With DFT-PBEsol, we obtain for zinc-blende gallium mononitride (No. 216) (+1% biaxial strain parallel to (110)) a volume of 11.6 Å³ per atom. As measured, unstrained GaN (P63mc) has a volume of 11.52 Å³/atom (diffraction).
Calculations on Hg4S2SeTe (No. 8) with SG4 yield a volume of 28.4 Å³ per atom.
With vdW-DF3-opt1, we obtain for TaNbAsP (No. 25) a volume of 16.5 Å³ per atom.
With GFN1-xTB (tight binding), we obtain for r-BN (R3m) (+2% uniaxial strain along [11-20]) a volume of 9.4 Å³ per atom. As measured, unstrained BN (F-43m) has a volume of 5.91 Å³/atom (diffraction).
Calculations on C40 vanadium disilicide (No. 180) (-1% biaxial strain parallel to (11-20)) with DFT-HSE06 yield a volume of 12.2 Å³ per atom. As measured, unstrained VSi2 (P6422) has a volume of 12.82 Å³/atom (diffraction).
With DFT-PBEsol, we obtain for CaSn2 (No. 164) (+4.5% [11-20] uniaxial strain) a volume of 29.5 Å³ per atom.
With optB88-vdW, we obtain for GaAlAs2 (No. 160) a volume of 23.5 Å³ per atom.
Calculations on HgCd3S3Se (No. 160) with B3LYP yield a volume of 27.7 Å³ per atom.
With DFT-r2SCAN, we obtain for V2MoCr (Fm-3m) a volume of 13.2 Å³ per atom.
With BEEF-vdW, we obtain for V3S2 (No. 139) (under 1.5 GPa pressure) a volume of 14.8 Å³ per atom.
With MACE-MPA-0 (machine-learned potential), we obtain for TiZrZn2 (No. 225) a volume of 17.1 Å³ per atom.
With rVV10, we obtain for Al2Si (No. 164) a volume of 19.2 Å³ per atom.
With DFT-PBEsol, we obtain for Nb5V3Au4 (P1) a volume of 16.3 Å³ per atom.
With mBEEF, we obtain for hexagonal tungsten mononitride (No. 187) a volume of 10.0 Å³ per atom. In experiments on it, the volume is 10.23 Å³/atom (diffraction).
Calculations on Rb2SnAs2 (No. 72) with PET-OMat-S (machine-learned potential) yield a volume of 38.4 Å³ per atom. Measurements on it find a volume of 36.15 Å³/atom (diffraction).
Calculations on Nb2VAu (No. 123) with mBEEF yield a volume of 16.4 Å³ per atom.